Computed values

formula, space group, case, theory, remark, result, measured
PbAs2O6, P-31m, 2.5 GPa, GLLB-SC, -, calculated smallest direct gap 3.979 eV, -
tetragonal perovskite BTO, -, ε_biax = -1% in the (100) plane, GW (G0W0 from PBE), -, calculated band gap 3.35 eV, "unstrained BaTiO3 (P4mm): band gap 3.05 eV (ceramic, 298 K)"
MnP-type PdSi, Pnma, -, WC, -, density of states within about 0.4 eV of the Fermi level 0.280 states/eV per atom, -
ZnSn2O5, Cmcm, -, HSE06@PBE, -, calculated smallest direct gap 2.928 eV, -
BaAl2, Fd-3m, keeping the CaAl2 lattice, PBEsol+D3(BJ), -, density of states within about 0.2 eV of the Fermi level 0.483 states/eV per atom; shear modulus (Hill average) 57.45 GPa; Young's modulus (Hill average) 143.4 GPa; elastic constant C11 168.2 GPa; elastic constant C12 57.94 GPa; elastic constant C44 59.04 GPa, -
ordered Ta0.2Nb0.8N, R-3m, 3 GPa, PBE, -, volume 10.7 Å³/atom, -
Ge2Ga2S5, P-3m1, -, LDA, -, energy of formation -0.54 eV/atom, -
Mg6Zn2Te7Se, Imm2, ε_biax = -2.25% in the (001) plane, SevenNet-0 (machine-learned potential), -, volume 27.3 Å³/atom, -
TiNbGeSi3, C2, [100] axis strained uniaxially by +1%, r2SCAN, doubtful: it includes the strain energy of another functional's geometry, energy relative to the unstrained cell -0.342 meV/atom, -
In3Ga5Te3Se5, P3m1, ε_biax = +1.5% in the (0001) plane, PBE+D3(BJ), -, lattice constant a 4.038 Å; lattice constant c 32.53 Å; density 5.315 g/cm³; mean distance to the nearest neighbour 2.601 Å; shortest distance from Se to its first shell of neighbours 2.556 Å; longest distance from Se to its first shell of neighbours 2.664 Å, -
WMo3O12, Pm, +0.75% shear strain between [010] and [100], LDA, -, hole mass (harmonic mean over directions) 1.698 m_e, -
Li2TaNbO6, R3, -2.4% uniaxial strain along [11-20], PBEsol, -, mean transverse strain 0.552 %, -
SnPbZrNbO6, Imm2, +1.5% uniaxial strain along [100], PBEsol, -, "density of states within about 0.2 eV of the Fermi level 0.277 states/eV per atom; energy relative to the unstrained cell 0.898 meV/atom; uniaxial stress, positive in tension 1.459 GPa", -
ordered Ge0.5Si0.5C, P63mc, keeping the SnSiC2 lattice, PET-MAD-S 1.6 (machine-learned potential), -, shear modulus (Hill average) 133.3 GPa; Young's modulus (Hill average) 273.1 GPa; elastic constant C11 286.5 GPa; elastic constant C12 14.04 GPa; elastic constant C13 -7.50 GPa; elastic constant C33 290.2 GPa, -
WTi4C5, R-3m, +2.4% uniaxial strain along [0001], PBE, -, mean transverse strain -0.502 %, -
ordered Hf0.25Ti0.75O2, C222, -, PBE, -, calculated smallest direct gap 2.334 eV, -
HfZrMo2O8, C222, -, CHGNet 0.3.0 (machine-learned potential), without LO-TO splitting, top optical phonon 618 cm-1, -
wurtzite silicon carbide, -, -, PBEsol, -, bulk modulus 222 GPa, "SiC (zinc-blende (B3, 3C), F-43m): bulk modulus 221 GPa (powder, 300 K, in situ synchrotron XRD)"
β-InSe, P63/mmc, at 2 GPa, HSE06@PBE, -, calculated band gap 1.13 eV, "InSe (P63/mmc) at ambient pressure: band gap 1.34 eV (12 K, photoluminescence)"
Ba2ZrRuO6, Fm-3m, 1.5 GPa, CHGNet 0.3.0 (machine-learned potential), -, volume 14.2 Å³/atom, -
ScLuO3, P3m1, "+3.6% biaxial strain parallel to (0001), zero out-of-plane strain", PBE, -, "mean in-plane stress, positive in tension 12.47 GPa", -
ZnGeBr6, -, two-dimensional (2D) nanosheet, PBE, -, ionization energy 6.99 eV, -
WNbAl6, C2/m, -, PET-OMat-S (machine-learned potential), -, bulk modulus 133 GPa, -
MgPbBi2, P4/mmm, -, PET-OMat-S (machine-learned potential), -, volume 29.7 Å³/atom, -